Simulation summary

Experiment gives CuN3 (I41/a) a formation enthalpy of 0.726 eV/atom. r2SCAN-L predicts that alpha-cuprous azide has a formation energy per atom of 0.60 eV atom⁻¹.
Experimentally, Fe2BP3O12 (P63/m) has a = 8.031, c = 7.409 Å (hexagonal). optB86b-vdW gives Fe2BP3O12 (P63/m) an a of 8.019 Å and a c lattice constant of 7.457 Å.
When OsSb2 (Pnnm) is measured, the formation enthalpy is -22.2 kJ/mol (powder, high-temperature direct synthesis calorimetry). r2SCAN+rVV10, corrected for spin-orbit coupling predicts that marcasite-type osmium diantimonide has a formation energy per atom of -0.05 eV atom⁻¹.
LAK gives CaSnO3 (Pnma) a formation energy per atom of -2.47 eV atom⁻¹.